crystal; symmetry; case; theory; remark; result; lab value
Zr₂HfC₂; C2/c; -; DFT (r2SCAN); -; "surface energy of the lowest termination of the easiest face at the C-rich limit 1.82 J/m²; work function of the lowest termination of the easiest face at the C-rich limit 3.23 eV"; -
ZrSc₃Ge₃; R3c; Va_{Sc}× defect, Sc-rich conditions; DFT (r2SCAN); -; defect formation energy 2.5 eV; -
TlHP₂O₇; P2₁/c; -; r2SCAN+rVV10; -; "density 4.29 g/cm³; energy above competing phases 33 meV/atom; cohesive energy 4.72 eV/atom"; -
Zr3TiZn4; P4/mmm; (201) surface; DFT (r2SCAN); -; surface energy 2.1 J/m2; -
defect chalcopyrite Al₂CdTe₄; -; -; hybrid DFT (HSE06); -; "complexity factor of the holes in HSE06 0.8; hole mass in HSE06, in the lightest direction 0.63 mₑ; hole mass in HSE06, in the heaviest direction 0.76 mₑ; least vertical distance from the holes' band to the next, near its edge, in HSE06 0.07 eV; assured complexity factor of the holes in HSE06 0.8; assured density-of-states mass of the holes in HSE06 0.57 mₑ"; -
ordered Mg₀.₇₅Zn₀.₂₅S; P3m1; -; DFT (r2SCAN); -; net moment 0.0 μB/atom; -
ZnNi₃La₂; Fmmm; -; DFT (r2SCAN); -; "density 7.19 g/cm³; energy above competing phases 49 meV/atom; cohesive energy 4.16 eV/atom; states at Fermi level 0.95 per eV per atom"; -
Cu2GaAlS4; I-4; interstitial H; r2SCAN, against HSE06's band edges; -; "defect's donor level, below the conduction-band bottom 1.30 eV; defect's deepest level, from the nearer band edge 1.30 eV; defect's acceptor level, above the valence-band top 1.31 eV; formation energy of interstitial H⁺ at the valence-band top 0.89 eV"; -
ScTeSe4; C2/m; (11-1) surface; r2SCAN+rVV10; -; work function 5.6 eV; -
SnNi₂Mg; Fm3̄m; -; DFT (r2SCAN); -; volume 14 Å³/atom; volume 14.17 Å³/atom (diffraction)
CrHfB₄; Cmmm; -; DFT (r2SCAN); -; calculated band gap 0.0 eV; -
α-bismuth niobate; -; Coᵢ defect; the study of a defect (r2SCAN, against HSE06's band edges); -; "defect's formation energy in mid-gap, under the growth that favours it -0.30 eV; interstitial's formation energy in mid-gap, from its element -0.31 eV"; -
Hg₄Cs₃; C2/m; -; r2SCAN+rVV10; -; bulk modulus 8 GPa; -
Ti₄HfN₆; C2/m; Va_{N}× defect; DFT (r2SCAN); -; change of the net moment by a vacancy 0.00 μB; -
ZnCsP; P4/nmm; -; DFT (r2SCAN); -; net moment 0.0 μB/atom; -
YSc5Pd6; P4/mmm; -; DFT (r2SCAN); -; net moment 0.0 μB/atom; -
potassium tetrafluoroferrate(III); Cmcm; -; r2SCAN+U; -; "shear modulus 26 GPa; Young's modulus 65 GPa"; -
Cu₂TmGe₂; I4/mmm; -; DFT (r2SCAN); -; bulk modulus 115 GPa; -
YLi₃S₃; R3̄; -; r2SCAN+rVV10; -; bulk modulus 51 GPa; -
SnPd₅(001); Cmme; -; RPBE; -; surface energy 1.1 J/m2; -
PbZr4S8; R-3m; -; r2SCAN+rVV10; -; "density 4.31 g/cm³; energy above competing phases 40 meV/atom; cohesive energy 5.58 eV/atom; states at Fermi level 0.40 per eV per atom"; -
CoZn₇Cd₂₄O₃₂; Cm; -; DFT (r2SCAN); -; volume 15 Å³/atom; -
Zr₃HfBN₃(100); Pm3̄m; -; PET-MAD, on structures that it relaxed and DFT didn't; on the HfZrN2 side of (100), O next to Hf, H to N; energy of H2O's fragments side by side by a learned potential, which relaxed the structures -1.05 eV; -
Ga₈ZnNi₆(112̄3); R3̄; -; BEEF-vdW, on RPBE's structures; -; "adsorption energy of H by BEEF-vdW -0.15 eV; adsorption energy of CO by BEEF-vdW -1.18 eV; adsorption energy of H less that of CO by BEEF-vdW 1.02 eV"; -